Calculated properties

[PET-OMAD-S (machine-learned potential)] Be6O5Te [P31m, #157]: maximum zone-centre vibrational frequency of the computational cell = 824.0 cm-1
[HSE06 hybrid DFT] antifluorite dimagnesium germanide [Fm-3m, #225]: calculated bandgap = 0.51 eV [expt.: band gap = 0.57 eV (optical indirect gap)]
[PBEsol on HSE06 bands+SOC] tetragonal germanium disulphide [I-42d, #122]: electron mobility averaged over all directions at room temperature = 19.55 cm²/Vs, mobility of electrons within the basal plane at room temperature = 16.55 cm²/Vs, μn (∥ c, T = 300 K) = 25.55 cm²/Vs, hole mobility μh at room temperature (averaged over directions) = 33.64 cm²/Vs, hole mobility in the ab plane at room temperature = 28.50 cm²/Vs, hole mobility μh along [001] at room temperature = 43.92 cm²/Vs
[DFT-LDA] BiLuO8PY [I-4m2, #119] (remark: doubtful): average ε∞ = 4.379, isotropically averaged refractive index n(λ → ∞) = 2.093
[vdW-DF3-opt1] CoGaSn [F-43m]: V/N = 16.9 Å3/atom
[DFT (PBEsol)] AlB2As3 [I-4m2] (remark: without LO-TO splitting): highest Γ-point phonon frequency = 648 cm-1
[DFT (PBEsol)] Al5IrTi [P4/mmm, #123]: elastic stiffness constant C33 = 221.5 GPa, elastic stiffness constant C44 = 71.49 GPa, VRH Poisson's ratio = 0.270, aggregate compressional wave velocity VP = 6.247 km/s, S-wave velocity of the polycrystalline material = 3.506 km/s, θD from elastic constants = 460.5 K
[r2SCAN meta-GGA] NiV [P2_1/m, #11], -0.8% uniaxial strain along [010]: length of lattice vector a = 2.482 angstrom, lattice parameter b = 4.115 angstrom, lattice parameter c = 4.549 angstrom, density = 7.850 g/cc, average nearest-neighbor distance ⟨dNN⟩ = 2.430 angstrom, shortest center-to-vertex distance in the V coordination polyhedron = 2.430 angstrom